Simulation summary

When CaAuCl in R-3m is calculated with DFT-r2SCAN, the density is 5.56 g/cm3, the decomposition energy ΔEd (compound minus competing phases) is 136 meV atom⁻¹ and the atomisation energy per atom is 3.88 eV/atom.

We ran DFT-r2SCAN on a HfZr2(100) slab in C2/m and found that its electron work function is 3.50 eV.

We ran DFT-HSE06 on 2H-MoTe2 and found that its calculated Eg^dir is 1.40 eV. Measurements on it find a smallest direct gap of 1.06 eV (spectroscopic ellipsometry).

When orthorhombic CsCaI3 in Pnma is calculated with DFT-HSE06, the calculated electronic band gap is 5.12 eV.

When the (110) surface of LaAg2In in Fm-3m is calculated with DFT-PBE, the electron work function is 3.45 eV.

We ran the study of a defect in HSE06 (on r2SCAN's structures) on H at an interstitial site in wurtzite BAs and found that its EC − ED (HSE06) is 1.41 eV, its HSE06 acceptor ionisation energy of the defect, measured from the top of the valence band is 0.61 eV and its HSE06 trap depth of the deepest defect level, relative to the nearest band edge is 0.61 eV.

When UB2O6 in C2/c is calculated with r2SCAN+rVV10, the formation energy is -2.89 eV/atom. In experiments on it, the formation enthalpy is -2543 kJ/mol, or -2.928 eV/atom (298.15 K, reaction calorimetry).

We ran HSE (33% exact exchange) on SnSe, doped with 10^19 cm⁻³ Na, grown at 450 °C with anion share 1 and found that its thermal ionisation energy of the acceptor is 0.00300 eV.

We ran DFT-r2SCAN on Pt7ThO16 in P-1 and found that its net spin moment is 0.00 μ_B/atom.

When RbCdCl3 in Pnma is calculated with DFT-HSE06, the calculated electronic band gap is 5.12 eV.

When a Σ3(111) Nb boundary containing Ni solute is calculated with VASP (PBEsol), the solute segregation energy is -1.22 eV per solute, the embrittlement potency is -0.728 eV per solute, the segregation energy E_seg of the most weakly bound solute atom is -1.22 eV and the eGB is 0.425 Å.

We ran r2SCAN+rVV10 on Li2MgCl4 in Imma and found that its cell volume per atom is 19.8 Å³ per atom.

We ran DFT-HSE06 on Pb2AuBr5 in P21/c and found that its calculated electronic band gap is 2.87 eV.

We ran HSE06+D3 on BiCl3 in P-1 and found that its formation energy is -1.09 eV/atom. Measurements on BiCl3 (phase not stated) find a formation enthalpy of -379.1 kJ/mol (298 K).

When Ba2PdAu in Fm-3m is calculated with DFT-r2SCAN, the density is 7.93 g/cm3, the decomposition energy ΔEd (compound minus competing phases) is 40 meV atom⁻¹, the atomisation energy per atom is 3.55 eV/atom and the total density of states (TDOS) at EF is 0.48 per eV per atom.

We ran our DFT code (PBE) with saddles on copper–indium alloy (In content: 0.15%, grain size: 100 nm, boundary type: Σ5(310)) and found that its activation energy for diffusion of matrix atoms in the solute-covered GB is 1.07 eV, its in-grain solute concentration cg is 0.035 at%, its E_seg is -0.846 eV and its log₁₀(τ/h) is 4.22.

We ran VASP (PBEsol) on Ga-doped Si (8×10¹⁵ cm⁻³) at +0.4% strain (remark: the next with an even envelope) and found that its energy gap to the next level is 27.0 meV.

When AlVO4 in R-3 is calculated with r2SCAN+rVV10, the net spin moment is 0.00 μ_B/atom.

When Si: the Si(001) surface with 3 O and 1 H added, structure ead46a is calculated with our DFT code (PBEsol), the energy relative to the initial configuration is -0.35 eV.

When AgGeI3 in P3m1 is calculated with r2SCAN+rVV10, the calculated electronic band gap is 0.72 eV.

We ran DFT-r2SCAN on TlPbLaF6 in Cmcm and found that its density is 6.80 g/cm3, its decomposition energy ΔEd (compound minus competing phases) is 36 meV atom⁻¹ and its atomisation energy per atom is 4.81 eV/atom.

We ran DFT-r2SCAN on AcPtP in P63/mmc and found that its density is 11.00 g/cm3, its decomposition energy ΔEd (compound minus competing phases) is -81 meV atom⁻¹, its atomisation energy per atom is 5.68 eV/atom and its total density of states (TDOS) at EF is 0.21 per eV per atom.

When double perovskite LiLa2NbO6 is calculated with DFT-r2SCAN, the cell volume per atom is 12.9 Å³ per atom.

We ran our DFT code (PBEsol) on HfO2: monoclinic HfO2 with 1 Ti added, and 1 Hf and 1 O removed, structure 1e9887 and found that its energy relative to the initial configuration is -0.32 eV.